Calculated properties

Within PBE+U, NaGdCl₄ (space group P1̄, #2) is found to have a volume of 27.0 Å³ per atom.
A 2D sheet of ordered Hf₀.₇₅Ti₀.₂₅Se₂ was studied in hybrid DFT (HSE06), where its theoretical band gap equals 0.94 eV.
ordered Hf₀.₃₇₅Zr₀.₆₂₅N (space group P6̄m2, #187) was studied in DFT (r2SCAN), where its volume equals 11.9 Å³ per atom.
PtAu (space group R3̄m, #166) ((0001) in-plane biaxial strain of -1.6%) was studied in DFT (r2SCAN), where its density of states within about 0.2 eV of the Fermi level equals 0.459 states/eV per atom and its mean Fermi velocity equals 7.811 10⁵ m/s.
CuNi₃ (space group I4/mmm, #139) (pressure: 6 GPa) was studied in BLYP, where its density of states within about 0.2 eV of the Fermi level equals 1.149 states/eV per atom, its mean Fermi velocity equals 2.256 10⁵ m/s, its spin polarisation near the Fermi level equals -66.17 % and its largest spin moment on one atom equals 0.501 μB.
Within DFT (PBEsol), MgPb₄S₃Se₂ (space group Cm, #8) (+4.5% shear, axes [001] and [010]) is found to have a hole mass (harmonic mean over directions) of 0.216 m_e.
Al₄Br₇ (space group R3̄m, #166) was studied in DFT (PBEsol), where its hole mass (harmonic mean over directions) equals 2.361 m_e.
stannous iodide (space group Pnma, #62) was studied in rev-vdW-DF2, where its volume equals 39.6 Å³ per atom.
In the lab, YSe (Fm-3m) shows a volume of 23.19 Å³/atom (diffraction). rock-salt yttrium monoselenide (space group Fm3̄m, #225) was studied in LAK, where its volume equals 24.8 Å³ per atom.
Within DFT (PBEsol), ordered Ge₀.₅Sn₀.₅O₂ (space group Cmmm, #65) (remark: without LO-TO splitting) is found to have a highest zone-center phonon frequency of 773 cm⁻¹.
Within PET-OMat-S (machine-learned potential), A15 Nb₃Pt (pressure: 2 GPa) is found to have a lowest optical phonon at the zone centre (negative if imaginary) of 106.0 cm⁻¹.
Within DFT (PBEsol), V₃ReS₈ (space group P6̄m2, #187) (pressure: 0.5 GPa) is found to have a density of states within about 0.4 eV of the Fermi level of 0.630 states/eV per atom, a spin polarisation near the Fermi level of -6.73 % and a largest spin moment on one atom of 0.771 μB.